Calculated properties

Formula, Space group, Case, experimental value, Theory, Remark, Result
W2LaLiO8, No. 82, -, -, DFT (PBE), doubtful: it includes the strain energy of another functional's geometry, formation enthalpy -2.51 eV/atom
TaN, P63mc, -, -, DFT (PBEsol), doubtful, average vF 3.214 10⁵ m/s
zinc-blende ZnS, -, "biaxial ε∥ = -1%, (111) plane", unstrained ZnS (F-43m): volume = 19.09 Å³/atom (diffraction), DFT-LDA, -, cell volume per atom 18.3 Å³/atom
Ca2BrI3, P3m1, -, -, HSE06@PBE, -, "theoretical direct gap Eg,dir 5.264 eV"
ordered Sn0.25Si0.75, No. 51, constrained to the GeSi3 lattice, -, r2SCAN meta-GGA, -, theoretical band gap 0.00 eV
Sr2N, No. 166, under uniaxial strain of +1.6% in the [0001] direction, -, DFT (PBEsol), without LO-TO splitting, top zone-centre optical mode 358 cm-1
rutile SnO2, -, -, volume = 11.92 Å³/atom (diffraction), PBEsol+D3(BJ), -, cell volume per atom 12.4 Å³/atom
CrMoNb3N5, No. 156, -, -, DFT (PBEsol), -, unit-cell parameter a 2.883 Å; cell parameter along the c axis 13.88 Å; ρ 8.253 g cm⁻³; ⟨dNN⟩ 2.154 Å; shortest center-to-vertex distance in the Cr coordination polyhedron 2.088 Å; distance from Cr to its farthest first-shell neighbor 2.088 Å
Mo3TaS8, No. 44, "biaxial ε∥ = -0.75%, (010) plane", -, r²SCAN+D3(BJ), -, distance from Ta to its farthest first-shell neighbor 2.438 Å; strain along the (010) plane normal 0.240 %
RuB4, No. 58, under uniaxial strain of +1.2% in the [100] direction, -, PET-OMAD-S (machine-learned potential), -, strain-induced change in total energy 0.940 meV atom⁻¹; applied uniaxial stress (σ > 0 for tension) 2.937 GPa
SnCaO3, No. 160, -, "SnCaO3 (orthorhombic perovskite, Pnma): band gap = 4.4 eV", HSE06@PBE, -, theoretical band gap 3.59 eV
Ni7Co2Fe3, No. 47, "(001) biaxial strain, ε∥ = -3%, ε⊥ = 0", -, DFT (PBE), -, total magnetic moment per atom 1.28 μB per atom